First-principles data

- Co4GeSi3 (P2_1, No. 4), +2.4% uniaxial deformation along [010]: LDA density of states within about 0.4 eV of the Fermi level 0.572 states/eV per atom
- MnFe3Ge8 (C222, No. 21), +2% uniaxial deformation along [010]: PBE density of states within about 0.4 eV of the Fermi level 0.504 states/eV per atom, spin polarisation near the Fermi level -18.87 %, largest spin moment on one atom 1.285 μB
- Pt4B3 (C2/c, No. 15): WC density of states within about 0.4 eV of the Fermi level 0.230 states/eV per atom
- KCoF3 (P4/mmm, No. 123), external pressure of 3 GPa: LDA density of states within about 0.4 eV of the Fermi level 0.709 states/eV per atom, largest spin moment on one atom 2.558 μB; vs experiment: KCoF3 (P4/mmm) at ambient pressure: ordered moment 3.33 μB (powder, for Co, neutron diffraction)
- YVSe4 (Cmc2_1, No. 36), external pressure of 1.5 GPa: PBE density of states within about 0.4 eV of the Fermi level 0.538 states/eV per atom, spin polarisation near the Fermi level 18.87 %, largest spin moment on one atom 0.855 μB
- VTiGe2 (Immm, No. 71): PBE density of states within about 0.4 eV of the Fermi level 0.669 states/eV per atom
- ZrPt3Se8 (P2/m, No. 10), external pressure of 6 GPa: LDA density of states within about 0.4 eV of the Fermi level 0.308 states/eV per atom
- ZrSn3S6Te2 (Cm, No. 8): PBE density of states within about 0.4 eV of the Fermi level 0.219 states/eV per atom